{"compound": "trigonal ordered W0.25Mo0.75S1.5Te0.5", "space_group": "#156", "system": "Fe at the Mo position (site 1 of 3), substituted fraction x = 1/9", "method": "vdW-DF2", "total magnetic moment per cell [μB]": 2, "maximum local spin moment [μB]": 1.348}
{"compound": "KBaHgSb", "space_group": "F-43m", "system": "(110) surface, 5.8 Å film", "method": "r2SCAN", "calculated minimum direct band gap [eV]": 1.322}
{"compound": "Fe2Co2Ni3Au5", "space_group": "Cm", "method": "MACE-MPA-0 (machine-learned potential)", "incompressibility [GPa]": 154}
{"compound": "AgMnSe2", "space_group": "P-3m1", "system": "(11-20) surface, 7.5 Å film", "method": "r²SCAN+rVV10", "magnetic moment per atom [μB per atom]": 1.00}
{"compound": "tetragonal ZrLaGe", "space_group": "#129", "system": "neutral La-site vacancy, 24 atoms per supercell", "method": "r2SCAN", "mean density of states in a window of roughly ±0.4 eV centred on EF [states/eV per atom]": 1.065}
{"compound": "rhombohedral AlPt2Ba2 (10-10) surface", "space_group": "#166", "system": "d_slab = 7.5 Å", "method": "HSE06", "calculated bandgap energy [eV]": 0.00}
{"compound": "CaNb2O6", "space_group": "C2/m", "method": "PBEsol", "electron effective mass [m_0]": 1.17}
{"compound": "MnAl3", "space_group": "P42/mnm", "system": "(100) surface, 15.5 Å film", "method": "PBEsol", "magnetic moment per atom [μB per atom]": 0.23}
{"compound": "rhombohedral Sb2SSe2", "space_group": "#160", "system": "Cl at the S position, substituted fraction x = 1/7", "method": "HSE06+D3(BJ)", "substitution energy [eV]": 0.08}
{"compound": "WMoSe2Te2", "space_group": "Cm", "system": "sheet, 1 layer", "method": "optB88-vdW", "hole conductivity effective mass (directional harmonic mean) [m_0]": 0.554}
{"compound": "tetragonal potassium manganese trichloride (100) surface", "space_group": "#127", "system": "d_slab = 10.3 Å", "method": "HSE06", "remark": "not the ground state", "surface energy σ [J m⁻²]": 0.17}
{"compound": "cubic GaNiRhMn (110) surface", "space_group": "#216", "system": "d_slab = 6.2 Å", "method": "r2SCAN", "surface energy σ [J m⁻²]": 1.81}
{"compound": "RbLiHgF6", "space_group": "P312", "system": "(11-20) surface, 5.4 Å film", "method": "r2SCAN", "remark": "doubtful: it includes the strain energy of another functional's geometry", "surface energy σ [J m⁻²]": 0.22}
{"compound": "NiAu5Cu6", "space_group": "Cmmm", "system": "(010) surface, 11.7 Å film", "method": "HSE06", "calculated bandgap energy [eV]": 0.00}
{"compound": "rhombohedral FeMn3Si4", "space_group": "#146", "system": "neutral antisite Fe on the Si sublattice (next to 1 Fe, 6 Mn and 6 Si), pure-element reservoirs, 32-atom supercell", "method": "LDA", "remark": "doubtful: it includes the strain energy of another functional's geometry", "formation energy E_f [eV]": 1.77}
{"compound": "Cu2HgSiS4", "space_group": "I-42m", "method": "evGW0@r²SCAN", "calculated bandgap energy [eV]": 1.12}
{"compound": "hexagonal ZnRbP (11-20) surface", "space_group": "#194", "system": "d_slab = 8.1 Å", "method": "r2SCAN", "surface energy σ [J m⁻²]": 0.46}
{"compound": "orthorhombic MoZrO4 (100) surface", "space_group": "#65", "system": "d_slab = 6.7 Å", "method": "HSE06", "IP [eV]": 5.51}
{"compound": "orthorhombic MnZn2PN4", "space_group": "#42", "system": "Sn at the P position, substituted fraction x = 1/4", "method": "PBE0", "calculated ε(lowest unoccupied) − ε(highest occupied) [eV]": 0.000}
{"compound": "monoclinic ordered ScAs0.5Sb0.5", "space_group": "#12", "method": "SOGGA11", "atomic volume [Å3/atom]": 23.6}
{"compound": "trigonal Al2GaScO6 (10-10) surface", "space_group": "#164", "system": "d_slab = 10.9 Å", "method": "MACE-MPA-0 (machine-learned potential)", "surface energy σ [J m⁻²]": 1.09}
{"compound": "cubic In2Ni6C (111) surface", "space_group": "#225", "system": "d_slab = 8.6 Å", "method": "r2SCAN", "mean density of states in a window of roughly ±0.2 eV centred on EF [states/eV per atom]": 0.537}
{"compound": "tetragonal CoIrTa4", "space_group": "#124", "method": "LDA", "remark": "doubtful: it includes the strain energy of another functional's geometry", "formation energy from the elements [eV per atom]": -0.31}
{"compound": "tetragonal AlCuPd2 (100) surface", "space_group": "#139", "system": "d_slab = 12.0 Å", "method": "PBEsol", "surface energy σ [J m⁻²]": 1.84}
{"compound": "monoclinic SnTiS2Se2", "space_group": "#8", "system": "As at the S position (site 3 of 3), substituted fraction x = 1/12", "method": "r2SCAN", "substitution energy [eV]": 1.61}
{"compound": "hexagonal zirconium(IV) selenide", "space_group": "#186", "system": "two-dimensional crystal, thickness of 4 layers", "experiment": "ZrSe2 (P-3m1): electron affinity = 5.02 eV ((001) face, photoemission threshold minus known band gap)", "method": "HSE12", "remark": "doubtful", "electron affinity (EA) [eV]": 5.04}
{"compound": "Lu2ZrO5", "space_group": "Cmcm", "method": "SevenNet-l3i5 (machine-learned potential)", "remark": "without LO-TO splitting", "highest phonon wavenumber at q = 0 (without LO–TO splitting) [cm⁻¹]": 699}
{"compound": "hexagonal GaInS3", "space_group": "#169", "system": "neutral S-site vacancy (site 2 of 3), 30 atoms per supercell", "experiment": "undoped GaInS3 (P61): band gap = 2.73 eV (imaging spectroscopic ellipsometry)", "method": "PBEsol", "calculated largest Eg near the Fermi energy [eV]": 1.792, "calculated ε(lowest unoccupied) − ε(highest occupied) [eV]": 1.792}
{"compound": "tetragonal Ga2Se2Te", "space_group": "#109", "system": "Ti at the Ga position, substituted fraction x = 1/16", "method": "r2SCAN", "total magnetic moment per cell [μB]": 1, "maximum local spin moment [μB]": 0.864}
{"compound": "Ti3TaC2As2", "space_group": "P3m1", "method": "r2SCAN", "mean density of states in a window of roughly ±0.4 eV centred on EF [states/eV per atom]": 0.430}
{"compound": "tetragonal Sc5CSe4", "space_group": "#87", "system": "I at the Se position, substituted fraction x = 1/12", "method": "GAM", "mean density of states in a window of roughly ±0.4 eV centred on EF [states/eV per atom]": 0.515}
{"compound": "orthorhombic Al3NiY (001) surface", "space_group": "#62", "system": "d_slab = 21.1 Å", "method": "HSE06", "calculated bandgap energy [eV]": 0.00}